GW (G0W0@PBEsol) run on ZnSiN₂ (zinc silicon nitride) [P3m1] finished: calculated minimum direct energy gap = 1.757 eV
SevenNet-l3i5 (machine-learned potential) run on cubic strontium tin oxide finished: formation energy from the elements = -2.17 eV per atom
PBE run on SnCdZn₃Ag₃ [Pmm2], (100)-plane biaxial strain: +1.6% (remark: doubtful) finished: E_strained − E_unstrained = 3.482 meV atom⁻¹
PBEsol run on RuNiGe4 [R-3m], on the lattice of RuNiSi4 finished: mean nearest-neighbour (NN) spacing = 2.353 Å, mean Ge-site bond distance (CN = 10) = 2.611 Å
PBE run on NiCoMn₂ [Pmmm], (010)-plane biaxial strain: +2.4% (remark: doubtful: the average over energy may be far from the value at the Fermi level itself, and can even change the other way) finished: DOS near E_F (about ±0.4 eV) = 1.268 states/eV per atom, spin polarization near the Fermi level = -10.35 %
LDA+SOC run on NbC (niobium(IV) carbide) [F-43m] (remark: without LO-TO splitting) finished: maximum zone-center phonon frequency (no LO-TO splitting) = 614 1/cm [experiment: NbC (Fm-3m): zone-centre TO phonon 17 THz, or 567 cm⁻¹ (zone-centre optical mode, TO and LO not distinguished)]
PBE run on SnZrO₄ [Pc] finished: effective mass of electrons = 0.53 m_e
PBE run on Pb₂ZrTiO₆ (lead zirconate titanate 50/50) [P4mm], +1.5% strain along [100], no Poisson relaxation finished: effective mass of electrons = 0.87 m_e
PBEsol run on zinc blende ZnS [F-43m], (001)-plane biaxial strain: -0.5% finished: E_strained − E_unstrained = 0.386 meV atom⁻¹, half-trace of the in-plane stress tensor (compression negative) = -0.475 GPa
optB88-vdW run on PtSTe [R3m] finished: formation energy from the elements = -0.04 eV per atom
MACE-MPA-0 (machine-learned potential) run on Zn₄CdO₅ [R3m] finished: G_VRH = 33.69 GPa, Hill-averaged Young's modulus = 92.11 GPa, elastic stiffness coefficient c11 = 171.2 GPa, elastic stiffness coefficient c12 = 86.02 GPa, elastic stiffness coefficient c13 = 80.57 GPa, elastic stiffness coefficient c33 = 204.8 GPa
PBE+D3 run on wurtzite InP [P63mc], -3% biaxial strain in the (11-20) plane finished: hole effective mass (harmonic mean over directions) = 0.182 m_e [experiment: InP (P63mc): hole mass 0.25 m_e (nanostructure, in the basal plane, magneto-photoluminescence up to 29 T)]
PBEsol run on Cs₂GeCl₆ (caesium hexachlorogermanate) [Fm-3m] finished: calculated E_g = 2.18 eV
AM05 run on InCdLa₆C₂ [P4/mmm] finished: formation energy from the elements = -0.22 eV per atom
GW (G0W0@PBEsol) run on RbNbO₃ (rubidium niobate) [Amm2], fixed KNbO₃ cell finished: calculated minimum direct energy gap = 4.187 eV
HSE06@PBE run on GeTe (germanium monotelluride), isolated sheet finished: calculated E_g = 1.15 eV
PBE run on FeMnAs [P4/nmm], +3% [110] uniaxial strain finished: lattice constant a = 3.780 Å, lattice parameter c = 5.780 Å, mass per unit volume = 7.472 g/cm3, mean nearest-neighbour (NN) spacing = 2.409 Å, shortest Mn–neighbor distance in the first coordination shell = 2.489 Å, maximum first-shell Mn–neighbour separation r_max = 2.748 Å [experiment: unstrained FeMnAs (Cu2Sb type, P4/nmm): a = 3.735, c = 6.035 Å]
vdW-DF run on fluorite-type cobalt disilicide finished: lowest zone-center optical phonon frequency (negative if imaginary) = 301.9 1/cm
PBEsol run on FeSnGe [Ima2], spin-paired calculation finished: lattice constant a = 5.173 Å, cell parameter along the b axis = 6.052 Å, lattice parameter c = 6.025 Å, mass per unit volume = 8.705 g/cm3, mean nearest-neighbour (NN) spacing = 2.573 Å
PET-OMat-S (machine-learned potential) run on GaAl2N2As [P3m1] (remark: without LO-TO splitting) finished: maximum zone-center phonon frequency (no LO-TO splitting) = 680 1/cm
PBEsol run on Li2SrNb2O7 [Cmcm] finished: maximum first-shell Nb–neighbour separation r_max = 2.093 Å
revTPSS run on In₂Cu₃Li [P-3m1] (remark: doubtful: it includes the strain energy of another functional's geometry) finished: formation energy from the elements = 0.18 eV per atom
RPBE run on Co₂MgO₃ [P3m1], at 16 gigapascals (remark: doubtful) finished: DOS near E_F (about ±0.2 eV) = 0.662 states/eV per atom, spin polarization near the Fermi level = -7.16 %
PET-OMat-S (machine-learned potential) run on Pb₄HgNi [I422] finished: formation energy from the elements = 0.11 eV per atom
PET-MAD-S 1.6 (machine-learned potential) run on CuAuNb₂Si₄ [P-4m2] finished: compression modulus = 146 GPa
vdW-DF-C09 run on Pt₃Ru₅ [P-6m2] finished: DOS near E_F (about ±0.2 eV) = 1.124 states/eV per atom
HSE06@PBE run on ZrSSe [C2/m], +0.75% uniaxial strain along [010] finished: calculated E_g = 1.22 eV [experiment: ZrSSe (P-3m1): band gap 1.46 eV (single crystal, n-type, approximate)]
PET-MAD-S 1.6 (machine-learned potential) run on Ga₂InSb₃ [Imm2], (001)-plane biaxial strain: -2% finished: E_strained − E_unstrained = 5.403 meV atom⁻¹, half-trace of the in-plane stress tensor (compression negative) = -1.433 GPa
PBEsol run on ZnZr₂ [I4/mmm] finished: DOS near E_F (about ±0.2 eV) = 1.084 states/eV per atom, ⟨v_F⟩ = 3.326 10⁵ m/s, ħω_p (directional average) = 4.463 eV, ω_p (basal plane) = 4.707 eV, c-axis Drude plasma frequency = 3.932 eV, ρ_0λ averaged over transport directions = 9.547 10⁻¹⁶ Ω m²
LDA run on Cr2OSI2 [Pmm2] finished: volume per atom = 21.8 Å^3/atom
PBE+D4 run on Ga₂SeS [P3m1], ordering with P3m1 symmetry, 33% of pairs unlike (remark: doubtful: it includes the strain energy of another functional's geometry) finished: E − E(P-6m2 order, 33% unlike pairs) = -0.578 meV atom⁻¹
HSEsol run on ScGe₂SbTe₅ [P3m1] finished: calculated E_g = 0.65 eV